Simulation summary

- Ta2WSiC4 [P3m1], +0.8% biaxial strain in the (0001) plane: PBEsol volume per atom 13 A^3/atom
- tetragonal potassium azide, -3% axial strain in the [100] direction: r²SCAN+D3(BJ) volume per atom 16 A^3/atom; vs experimental value: unstrained KN3 (I4/mcm): volume = 16.62 Å³/atom (diffraction)
- GeSiO4 [#65]: MACE-MPA-0 (machine-learned potential) volume per atom 9 A^3/atom
- CaO2 (calcium peroxide) [#15]: AM05 volume per atom 13 A^3/atom
- LiNb3O8 (lithium triniobate) [#8], 4 GPa: PBEsol volume per atom 13 A^3/atom; vs experimental value: LiNb3O8 (P21/c) at ambient pressure: volume = 11.40 Å³/atom (diffraction)
- ZrLi4S4 [#121]: PBEsol volume per atom 22 A^3/atom
- FeTi4 [#87]: HSE06 volume per atom 15 A^3/atom
- HfTeCl2 [#160]: PBEsol+D3(BJ)+SOC volume per atom 21 A^3/atom
- GaScAg [#194]: HSE06 volume per atom 19 A^3/atom
- In2Zr4BN [#164]: r²SCAN+rVV10 volume per atom 18 A^3/atom
- In4PtIrSr2 [#38]: r²SCAN+rVV10 volume per atom 24 A^3/atom
- Zn5S2SeTe2 [#8]: Stillinger-Weber (force field) volume per atom 24 A^3/atom
- HfWGa [Imma]: r²SCAN+SOC volume per atom 17 A^3/atom
- NbRuCu [P63/mmc]: vdW-DF-cx volume per atom 14 A^3/atom
- W5Ta [#65], -1.2% axial strain in the [001] direction: PBEsol volume per atom 16 A^3/atom
- Cu2NiSiS3Te [Cm]: HSE06 volume per atom 20 A^3/atom
- AgMnO2 [P2/c]: PBEsol volume per atom 12 A^3/atom
- BeCd4SeTe4 [#160]: HSE06 volume per atom 31 A^3/atom
- GaCu8 [#139]: optPBE-vdW volume per atom 12 A^3/atom
- MgHgCd2S4 [#160]: PBEsol volume per atom 24 A^3/atom
- Zn3Hg2STe4 [#160]: PBEsol volume per atom 29 A^3/atom
- BiIn4Sb3 [#215]: optB88-vdW volume per atom 38 A^3/atom
- GaCuPt2 [#225]: r²SCAN+D3(BJ)-ATM volume per atom 14 A^3/atom
- NbZrPb2O6 [#160]: SevenNet-0 (machine-learned potential) volume per atom 15 A^3/atom